Computed values

## Fr4OCl2 (space group I4/mmm), (100) surface, 14.5 Å film
HISS results
calculated minimum direct energy gap: 1.778 eV

## Tl₂HgSe₂ (space group #55), (010) surface plane, 5.7-Å-thick slab
r2SCAN results
calculated band gap: 1.5 eV

## MgZn2O3 (space group P21/m), Cd substituting for Zn (site 2 of 2), 1 in 8
evGW0@r2SCAN results
calculated widest gap in the density of states around EF: 3.755 eV
calculated gap between the highest occupied and lowest unoccupied levels: 3.755 eV
lab value: MgZn2O3 (alloy, P63mc): band gap 3.99 eV (film, optical transmission)

## Ca₂Ni (space group #63), (100) surface plane, 8.3-Å-thick slab
r2SCAN results
calculated band gap: 0.0 eV

## La₅RuTe₄, film with its surfaces parallel to the (001) planes, approximately 10 Å thick, indexed in the ordered unit cell, with Ir on the outermost Ru sites
PBEsol results
electronic density of states near the Fermi level (within about 0.2 eV): 0.885 states/eV per atom

## Sr₂As₃P₃ (space group #8)
MACE-MPA-0 (machine-learned potential) results
volume per atom: 24 Å3/atom

## Zr₃PdNiCuAl₃ (space group #174), neutral Ni_Zr, 27 atoms/cell
LDA results
electronic density of states near the Fermi level (within about 0.4 eV): 0.673 states/eV per atom

## WRu₂Zn (space group #225), (110) surface plane, 4.3-Å-thick slab
r2SCAN results
electronic density of states near the Fermi level (within about 0.2 eV): 0.830 states/eV per atom

## MgCu₅ (space group #12), (100) surface plane, 11.6-Å-thick slab
r2SCAN results
electronic density of states near the Fermi level (within about 0.2 eV): 0.344 states/eV per atom

## Ba₂Ag₂S₂Se (space group #12), (001) surface plane, 11.9-Å-thick slab
MACE-MPA-0+D3(BJ) (machine-learned potential) results
surface formation energy: 0.5 J m-2

## V2AlC MAX phase (space group P63/mmc), Cd substituting for Al, 1 in 8
HSEsol results
electronic density of states near the Fermi level (within about 0.4 eV): 0.410 states/eV per atom

## Hf₂Zr₂SiC₂ (space group #63)
r2SCAN+SOC results
calculated band gap: 0.0 eV